DFT results

compound	symmetry	system	theory	result	experiment
Fe6AlGe(12-38) surface	R-3m	-	r2SCAN meta-GGA	surface energy 2.02 J/m²	-
La2SiO4Se	Pbcm	-	r2SCAN meta-GGA	electronic permittivity by r2SCAN 4.85	-
Zr2TiN(001) surface	Immm	-	the study of adsorption in BEEF-vdW (on RPBE's structures)	spread of the adsorption energy of H over BEEF-vdW's ensemble 0.13 eV	-
Ga(NO2)(NO3)4	C2	-	r²SCAN+rVV10	depth of the self-trapped hole's level 2.30 eV; hole self-trapping energy 1.08 eV	-
BaHfN2	P4/nmm	neutral N vacancy defect, N-rich	r2SCAN meta-GGA	formation energy 3.60 eV	-
pyrochlore Bi2Sn2O7	-	-	G0W0 with spin-orbit coupling	calculated band gap 3.60 eV	Bi2Sn2O7 (phase not stated): optical gap = 2.79 eV (powder, direct-transition Tauc plot, UV-vis diffuse reflectance)
Tl2Mo2TeO9	C2/c	-	HSE06 hybrid DFT	calculated band gap 3.31 eV	-
Pt8Si2P	C2/m	-	r2SCAN meta-GGA	bulk modulus 214 GPa	-
Ti2Rh5Al	Pbam	pH: 1	a Pourbaix diagram (r²SCAN, with tabulated energies of ions and oxides)	driving force to decompose in water at pH 1 and 0.3 V 1.23 eV per atom; share of its atoms other than O and H that dissolve or leave as gas at pH 1 and 0.3 V 38 %; volume of the solids with oxygen that it turns into at pH 1 and 0.3 V, over its own 0.0	-
NiIrSi	F-43m	-	OFR2	formation energy -0.54 eV per atom	-
ordered Hf2.5Zr2.5Ga3	Amm2	-	r2SCAN meta-GGA	formation energy -0.56 eV per atom	-
MgHgZn2Se4	I-42m	-	r²SCAN+rVV10	formation energy -0.82 eV per atom	-